Computed values

- LuSbAs in C2, no. 5, +3% uniaxial strain along [010], other dimensions held: DFT-PBEsol mean distance to the nearest neighbour 2.845 Å, shortest distance from As to its first shell of neighbours 2.677 Å, longest distance from As to its first shell of neighbours 3.264 Å
- WSSe in P-6m2, no. 187, +3% biaxial strain in the (0001) plane: PBE0@PBE calculated smallest direct gap 2.220 eV [measured: WSSe (alloy, P63/mmc): optical gap 1.77 eV (1 layer, micro-photoluminescence peak)]
- TaSi2 in I4/mmm: DFT-PBEsol density of states within about 0.2 eV of the Fermi level 0.278 states/eV per atom, mean Fermi velocity 7.470 10⁵ m/s, shear modulus (Hill average) 148.6 GPa, Young's modulus (Hill average) 354.3 GPa, elastic constant C11 287.1 GPa, elastic constant C12 150.3 GPa [measured: TaSi2 (P6222): Young's modulus 357 GPa; TaSi2 (P6422): shear modulus 151 GPa (295 K, resonant ultrasound spectroscopy)]
- CsCl-type AgLi in Pm-3m, no. 221, -1% uniaxial strain along [110]: vdW-DF-C09 (remark: without LO-TO splitting) highest zone-center phonon frequency 360 cm⁻¹
- ReMoTe4 (rhenium molybdenum telluride) in Pm, no. 6: DFT-PBE density of states within about 0.4 eV of the Fermi level 0.484 states/eV per atom
- antifluorite dilithium selenide, +0.5% biaxial strain in the (110) plane: DFT-PBE static dielectric constant 8
- cubic cesium lead tribromide in Pm-3m, no. 221, +1.5% uniaxial strain along [110]: PET-OMAD-S (machine-learned potential) (remark: without LO-TO splitting) highest zone-center phonon frequency 97 cm⁻¹
- KMgHBr2 in Pmmm, on the lattice of RbMgHBr2: HSE06@PBE calculated band gap 5.1 eV
- 2H-SnS2 in P-3m1: GW (G0W0 from PBE) calculated band gap 1.9 eV [measured: band gap 2.3 eV (hexagonal)]
- BeZnSeTe in P3m1: MACE-MPA-0 (machine-learned potential) volume 23 Å³ per atom
- layered hexagonal aluminium nitride, at 10 GPa: GW (G0W0 from PBE) calculated band gap 5.3 eV [measured: AlN (wurtzite, P63mc) at ambient pressure: band gap 6.28 eV (300 K)]
- Co-Al compound CoAl3 in Pm-3m, no. 221, +1.5% uniaxial strain along [111]: DFT-PBE lowest optical phonon at the zone centre (negative if imaginary) 110.7 cm⁻¹
- nickel fluosilicate in P4/mmm, no. 123: DFT (LDA) net magnetic moment 0.1 μB per atom
- Ga2GeSiO7 in Cm, no. 8: DFT-PBE density 4.633 g/cm³, mean distance to the nearest neighbour 1.729 Å, lattice constant a 6.585 Å, lattice constant b 8.119 Å, lattice constant c 4.996 Å, β of the conventional cell 109.1 °
- PdNiSi (palladium nickel silicide) in P63/mmc, no. 194: DFT-PBE density of states at the Fermi level 0.522 states/eV per atom
- orthorhombic magnesium metasilicate perovskite, at 2.5 GPa: DFT-r2SCAN volume 8 Å³ per atom [measured: MgSiO3 (Pnma) at ambient pressure: volume 8.13 Å³/atom (diffraction)]